DFT results

r²SCAN gives SrCaLa2 (space group P4mm) a cell volume per atom of 43 A^3/atom.

r2SCAN+rVV10 predicts that C₄H₈Cl₂GeO₂ (space group C2/c) has a cell volume per atom of 11 A^3/atom. Experiment gives it a volume of 11.36 Å³/atom (173 K, diffraction).

r²SCAN gives Sr₁₄Al₈Ge₃ (space group R3̄) a cell volume per atom of 33 A^3/atom. In experiments on it, the volume is 33.15 Å³/atom (diffraction).

r²SCAN gives MgPdAl₃ (space group Pnma) a cell volume per atom of 18 A^3/atom.

r²SCAN gives MgPdSn₂ (space group Cmcm) a cell volume per atom of 22 A^3/atom.

r²SCAN predicts that Nb₅V₅Ge₆ (space group Amm2) has a cell volume per atom of 15 A^3/atom.

r2SCAN+rVV10 gives IrH₇F₁₂ (space group C2/m) a cell volume per atom of 10 A^3/atom.

r²SCAN predicts that Ti3Bi (space group Cmcm) has a cell volume per atom of 19 A^3/atom.

r2SCAN+rVV10 gives C34H26 (space group P-1) a cell volume per atom of 9 A^3/atom. When it is measured, the volume is 10.47 Å³/atom (293 K, diffraction).

r²SCAN predicts that Pu₇O₁₂ (space group R3̄) has a cell volume per atom of 15 A^3/atom.

r²SCAN predicts that Y₆PSe₃S₂ (space group C2/m) has a cell volume per atom of 23 A^3/atom.

r2SCAN+rVV10 predicts that GaTeS3 (space group P21/c) has a cell volume per atom of 25 A^3/atom.

r²SCAN gives Na₂Be₂F₇ (space group C2/m) a cell volume per atom of 13 A^3/atom.

r²SCAN predicts that Li₄Au₂PbGe (space group P4̄m2) has a cell volume per atom of 16 A^3/atom.

r²SCAN predicts that Y₃ScZn₄ (space group R3̄m) has a cell volume per atom of 22 A^3/atom.

r2SCAN+rVV10 gives CuP₂Se (space group Pbca) a cell volume per atom of 19 A^3/atom.